Simulation summary

1. orthorhombic CuGeO3 (Pmma): MS-PBEl (remark: not the ground state; doubtful) calculated widest gap near the Fermi level 0.507 eV; vs measured: optical gap 3.5 eV (roughly, at an unstated temperature, from the absorption edge)
2. cubic AlMgNbRu (F4̄3m), (110) slab, film thickness 8.8 Å: r²SCAN+rVV10 calculated band gap 0.00 eV
3. monoclinic Si₄TiW (C2/m): optPBE-vdW (remark: doubtful: it includes the strain energy of another functional's geometry) energy of formation -0.13 eV/atom
4. monoclinic H₂O₅SZn (C2/c): HSE06 calculated widest gap near the Fermi level 6.553 eV, calculated gap between filled and empty levels 6.553 eV
5. 2H-CrS₂ (P6₃/mmc), neutral native S interstitial, 24-atom supercell, Cr-rich conditions: r²SCAN-L (remark: doubtful: it includes the strain energy of another functional's geometry) defect formation energy 3.12 eV
6. Y4TaN5 (I4), (110) surface, 15.8 Å film: HSE06 calculated band gap 0.00 eV
7. trigonal CHfNNb (P3m1): LAK density of states within about 0.4 eV of the Fermi level 0.306 states/eV per atom
8. orthorhombic ordered CdS₀.₅Te₀.₅ (Pmn2₁): PBEsol volume 29.0 Å³/atom
9. monoclinic CGeSi₂ (C2), (100) slab, film thickness 6.9 Å: r2SCAN surface energy 1.24 J/m2
10. monoclinic AsP₂Sb₃Y₆ (Cm): r2SCAN energy of formation -1.61 eV/atom
11. ScHf2ZrN4 (P2/m), neutral Sc vacancy, 32-atom cell: r2SCAN density of states within about 0.4 eV of the Fermi level 0.242 states/eV per atom
12. monoclinic Ge₂MgO₅ (C2/c), Al atom occupying a Ge lattice site (4-fold site), 1/8 substitution: LDA calculated widest gap near the Fermi level 2.750 eV, calculated gap between filled and empty levels 0.000 eV
13. WTi3O8 (Pmm2), neutral O vacancy (site 4 of 6), 24-atom cell: r²SCAN+rVV10 net spin moment of the cell 0.000 μB, largest spin moment on one atom 0.000 μB
14. rhombohedral F₆NbZn (R3̄), neutral Nb vacancy, simulation box of 32 atoms: PBEsol density of states within about 0.4 eV of the Fermi level 0.758 states/eV per atom
15. tetragonal F₈SrY₂ (P4/mmm), neutral native Y interstitial, simulation box of 33 atoms: HSE06 calculated widest gap near the Fermi level 7.551 eV, calculated gap between filled and empty levels 0.000 eV, net spin moment of the cell 1 μB, largest spin moment on one atom 0.257 μB
16. Mo2IrRh (Pmm2), neutral Mo-on-Rh antisite, 32-atom cell, from the pure elements: PET-OMat-S (machine-learned potential) defect formation energy 1.29 eV
17. Mg3HfTi2Pd6 (Cmmm): r²SCAN-L density of states within about 0.4 eV of the Fermi level 0.842 states/eV per atom
18. orthorhombic GeIr₆Zn₅ (Cmmm), (010) slab, film thickness 19.1 Å: r²SCAN+SOC density of states within about 0.2 eV of the Fermi level 0.466 states/eV per atom
19. hexagonal ordered InTa₀.₅Nb₀.₅N₂ (P6̄m2): WC (remark: doubtful: it includes the strain energy of another functional's geometry) energy of formation -0.42 eV/atom
20. monoclinic ordered Hf₃.₅Ti₀.₅ZnGeC₂ (Cm), closely spaced dopants: HSE06 (remark: doubtful: it includes the strain energy of another functional's geometry) interaction energy of the pair (negative for attraction) -0.051 eV
21. cubic AlFe₃ (Fm3̄m): TM density of states within about 0.4 eV of the Fermi level 0.938 states/eV per atom, spin polarisation near the Fermi level -45.16 %, largest spin moment on one atom 2.381 μB; vs measured: ordered moment 1.5 μB (for Fe)
22. Ge2O3 (R-3): vdW-DF energy of formation -1.49 eV/atom
23. monoclinic CdGeO₄Zn (Cm), neutral O vacancy (site 1 of 8), 28-atom supercell, referenced to the pure elements: SevenNet-l3i5+D3(BJ) (machine-learned potential) defect formation energy 3.74 eV
24. tetragonal Au₂BaGaMg (I4̄m2), (100) slab, film thickness 4.4 Å: vdW-DF-C09 (remark: doubtful: it includes the strain energy of another functional's geometry) surface energy 1.10 J/m2
25. orthorhombic GaGeIn₂La₆ (F222): HSE03 calculated band gap 0.00 eV
26. monoclinic C₄RuSr₃ (C2/m), (010) slab, film thickness 5.6 Å: r²SCAN+SOC density of states within about 0.2 eV of the Fermi level 0.456 states/eV per atom
27. monoclinic NbO₄Sc (C2/c), (010) slab, film thickness 5.2 Å: WC (remark: doubtful: it includes the strain energy of another functional's geometry) surface energy 1.14 J/m2
28. monoclinic HfO₃Pb (C2/m), (110) slab, film thickness 14.9 Å: BEEF-vdW ionization energy 5.21 eV
29. monoclinic CoS₃V (P2₁/m), (100) slab, film thickness 17.5 Å: HSE06 work function 6.18 eV
30. orthorhombic Rh₅Sb₄Sr₂ (Fmmm), Sn atom occupying a Sb lattice site, 1/12 substitution: r2SCAN substitution energy 0.01 eV
31. MoRu7Co2 (Cm), neutral Ru vacancy (site 7 of 7), 30-atom cell, from the pure elements: optPBE-vdW (remark: doubtful: it includes the strain energy of another functional's geometry) defect formation energy 1.88 eV
32. W2IrPt (P4/mmm): LDA (remark: doubtful: it includes the strain energy of another functional's geometry) energy of formation -0.27 eV/atom